## rock-salt PbSe (Fm-3m)
hybrid DFT (HSE06) results
computed direct gap Eg^dir: 0.79 eV
computed energy gap including spin-orbit interaction: 0.22 eV
measured: smallest direct gap 0.29 eV (rocksalt, 300 K), band gap 0.27 eV (powder, diffuse reflectance)

## In31ZrN32 (Pm-3m)
DFT (r2SCAN) results
incompressibility: 186 GPa

## Y3GaN2 (P6_3/mmc)
r2SCAN+rVV10 results
magnetic moment: 0.00 μB/atom

## Zr2InN (P6_3/mmc)
r2SCAN, at 300 K with vibrations results
mean atomic volume at T = 300 K (r²SCAN, lattice vibrations included): 17.64 Å³ per atom

## TiNbPSe (R3m), spin-restricted
DFT (r2SCAN) results
ρ: 6.00 g cm⁻³
E_coh per atom: 5.24 eV per atom
DOS at the Fermi level: 0.612 per eV per atom

## CaNi2Ge2 (I4/mmm)
phonons alone in PBEsol, at 300 K results
300 K mean free path of conduction electrons: 6.2 nm

## Sr2Zn3As2O2 (I4/mmm)
r2SCAN+rVV10 results
magnetic moment: 0.00 μB/atom

## NaSnP (P6_3mc)
hybrid DFT (HSE06) results
computed direct gap Eg^dir: 1.81 eV

## Li4SrN2 (I4_1/amd)
DFT (r2SCAN) results
G-modulus: 30 GPa
Young's modulus E: 78 GPa

## ScTi2TaRu4 (P4/mmm)
DFT (r2SCAN) results
formation energy per atom: -0.74 eV per atom

## α-Ta2C (P-3m1), (01-12) surface
DFT (PBEsol) results
WF: 3.79 eV

## In5Bi2Te (I4/mcm)
r2SCAN+rVV10 results
formation energy per atom: -0.05 eV per atom

## YCoAsO (P4/nmm)
DFT (r2SCAN) results
remark: the magnetic order is undecided
largest atom-resolved magnetic moment: 0.59 Bohr magnetons
saturation magnetisation μ_0M_s: 0.11 T
absolute spin polarisation at the Fermi level: 35 %
energy change from FM to the most stable non-FM ordering: 0.0 meV per magnetic atom

## SrCaHf2O6 (Imm2), (130) surface
DFT (r2SCAN) results
surface energy σ: 1.50 J m-2

## Cd2SiTe4 (I-4)
DFT (r2SCAN) results
ρ: 5.45 g cm⁻³
energy relative to the most stable decomposition products: 13 meV/atom
E_coh per atom: 2.63 eV per atom

## Nb4FeP (P4/mcc)
DFT (r2SCAN) results
ρ: 8.02 g cm⁻³
energy relative to the most stable decomposition products: 131 meV/atom
E_coh per atom: 5.99 eV per atom
DOS at the Fermi level: 0.80 per eV per atom

## In2Se3 (P-3m1)
the single-layer tool (HSE06, on r2SCAN+rVV10's structure) results
isolated monolayer bandgap (HSE06): 1.11 eV

## NbNi2B2 (I4/mmm), (103) surface
DFT (r2SCAN) results
WF: 4.59 eV

## Pr5AgSn3 (P6_3/mcm), (10-10) surface
r2SCAN+rVV10 results
surface energy σ: 1.06 J m-2

## Mg2PdCd2 (I4/mmm)
DFT (r2SCAN) results
ρ: 6.54 g cm⁻³
energy relative to the most stable decomposition products: 116 meV/atom
E_coh per atom: 2.17 eV per atom
DOS at the Fermi level: 0.34 per eV per atom

## MgHg2CdSe4 (I-42m)
HSE06 with spin-orbit coupling results
computed band-gap energy: 1.01 eV

## Er2CuSb4 (P-4m2)
DFT (r2SCAN) results
G-modulus: 37 GPa
Young's modulus E: 95 GPa

## Pd4Au3 (Immm)
DFT (r2SCAN) results
remark: +0.35 eV on another face
E_ads of OH (r2SCAN): 0.66 eV

## Ca4AuZn3 (Pmm2), (001) surface
DFT (r2SCAN) results
r²SCAN adsorption energy E_ads of molecularly adsorbed N2: -0.59 eV